First-principles data

GeF$_2$ (space group Pnma), +1.5% [010] uniaxial strain
functional: HSE06@PBE
calculated direct band gap: 5.609 eV

GeSi$_4$C$_5$ (space group P3m1)
functional: LDA
calculated direct band gap: 2.807 eV

double perovskite Cs$_2$AgInBr$_6$
functional: HSE03
calculated direct band gap: 0.963 eV
experiment: optical gap 2.36 eV (powder, diffuse reflectance)

GaAlBN$_3$ (space group P3m1), pressurized to 2.5 GPa
functional: PBE
calculated direct band gap: 3.430 eV

ScCl3 (space group R-3), +4.5% biaxial strain in the (0001) plane, other dimensions held
functional: HSE06+D3(BJ)
calculated direct band gap: 5.353 eV

wurtzite AlSb
functional: HSE06@PBE
calculated direct band gap: 1.581 eV
experiment: AlSb (zincblende, F-43m): smallest direct gap 2.22 eV

GaAlO$_3$ (space group P2$_1$), +1.5% axial strain along [100] at fixed cross-section
functional: PBEsol
calculated direct band gap: 3.226 eV
experiment: GaAlO3 (alloy, R-3c): band gap 6.45 eV (film, XPS energy-loss onset)

TiSiC$_2$ (space group P3m1)
functional: r2SCAN
calculated direct band gap: 0.932 eV